First-principles data

compound, space group, system, functional, remark, result, measured
rhombohedral Li4PdCdGa2, "R3m, rhombohedral", -, DFT (PBE), -, density 5.141 g/cm³; mean distance to the nearest neighbour 2.632 Å; lattice constant a 4.431 Å; lattice constant c 22.00 Å; mean distance from the Ga site to its 14 nearest neighbours 2.909 Å, -
rhombohedral RhCo, "R-3m, rhombohedral", (11-20) plane strained biaxially by +2.4%, MACE-MPA-0 (machine-learned potential), -, volume 13.4 Å³/atom, -
CdTeMoO6, -, 2D sheet, PBE0@PBE, -, calculated smallest direct gap 5.566 eV, -
hexagonal ordered MoS0.5Se1.5, "P-6m2, hexagonal", (0001) plane strained biaxially by +1.5%, MS2, doubtful, mean electron effective mass 0.69 m_e, -
rhombohedral Pb4Bi2S5Te2, "R-3m, rhombohedral", -, HSE06 hybrid DFT, -, calculated smallest direct gap 0.875 eV, -
Ta2Nb3C5, Immm, "+1.5% uniaxial strain along [100], other dimensions held", revPBE, -, "density of states within about 0.2 eV of the Fermi level 0.362 states/eV per atom; energy relative to the unstrained cell 4.684 meV/atom; uniaxial stress, positive in tension 8.267 GPa", -
2H epsilon-gallium selenide, -, uniaxial strain ∥ [11-20]: -1.2%, HSE06@PBE, -, calculated band gap 1.65 eV, unstrained GaSe (P-6m2): band gap = 2.0 eV (300 K)
Hf2ZrS3Se3, -, 2D sheet, DFT (PBEsol), -, ionization energy 5.75 eV, -
wurtzite magnesium telluride, -, (10-10) plane strained biaxially by -1.5%, DFT (PBE), -, volume 33.9 Å³/atom, unstrained MgTe (P63mc): volume = 32.42 Å³/atom (diffraction)
trigonal WGeSi2O8, "P3m1, trigonal", -, PET-OMAD-S (machine-learned potential), without LO-TO splitting, highest zone-center phonon frequency 1118 cm-1, -
HfTi3Si2Ge2, Pm, +2% uniaxial strain along [100], DFT-LDA, -, density of states within about 0.2 eV of the Fermi level 0.297 states/eV per atom, -
hexagonal SrZn5, "P6/mmm, hexagonal", in the CaZn5 lattice, DFT (PBEsol), -, mean distance to the nearest neighbour 2.655 Å; mean distance from the Sr site to its 18 nearest neighbours 3.260 Å, -
rhombohedral Li2GaAlGe2, "R3m, rhombohedral", -, SevenNet-l3i5+D3(BJ) (machine-learned potential), -, elastic constant C44 27.87 GPa; Poisson's ratio (Hill average) 0.309; longitudinal speed of sound in a polycrystal 5.247 km/s; transverse speed of sound in a polycrystal 2.759 km/s; elastic Debye temperature 353.7 K, -
Ga2O3, P3121, -, DFT-LDA, -, volume 13.1 Å³/atom, "Ga2O3 (C2/m): volume = 10.44 Å³/atom (273 K, diffraction)"
Al4SbAs3, P-43m, "+1.5% biaxial strain in the (001) plane, other dimensions held", DFT (PBE), -, "energy relative to the unstrained cell 4.683 meV/atom; mean in-plane stress, positive in tension 1.968 GPa", -
ordered W0.5Mo0.5Te2, -, 2D sheet, Stillinger-Weber (force field), without LO-TO splitting, highest zone-center phonon frequency 315 cm-1, -
In2Ga2SSe3, -, "sheet, +1.2% biaxial strain in its plane", r2SCAN meta-GGA, doubtful, electron affinity 4.48 eV, -
rhombohedral ScGaAl2O6, "R3, rhombohedral", (0001) plane strained biaxially by +3%, DFT (PBEsol), -, volume 10.0 Å³/atom, -
monoclinic ordered Ga0.25Al0.75, "C2/m, monoclinic", (001) plane strained biaxially by -1.5%, DFT (PBE), -, lattice constant a 9.483 Å; lattice constant b 2.892 Å; lattice constant c 4.991 Å; density 3.708 g/cm³; mean distance to the nearest neighbour 2.849 Å; shortest distance from Al to its first shell of neighbours 2.846 Å, -
SiC, P3m1, "+3% uniaxial strain along [0001], other dimensions held", DFT (PBE), -, mean electron effective mass 0.35 m_e, "unstrained SiC (α, P63mc): electron mass = 0.6 m_e (averaged effective mass)"
hexagonal Cd4As2Se, "P-6m2, hexagonal", -, MACE-MPA-0 (machine-learned potential), -, lowest optical phonon at the zone centre (negative if imaginary) -34.61 cm⁻¹, -
orthorhombic NbV3O8, "Pmmm, orthorhombic", applied [100]–[010] shear of +1.5%, SevenNet-0 (machine-learned potential), -, energy relative to the unstrained cell 0.102 meV/atom; shear stress 0.247 GPa, -
tetragonal Ba2F2ClI, "P4mm, tetragonal", uniaxial strain ∥ [110]: -0.5%, HSE06@PBE, -, calculated band gap 5.46 eV, -
trigonal ordered Ga0.5Al0.5N, "P3m1, trigonal", -, PET-MAD-S 1.6+D3(BJ) (machine-learned potential), without LO-TO splitting, highest zone-center phonon frequency 720 cm-1, -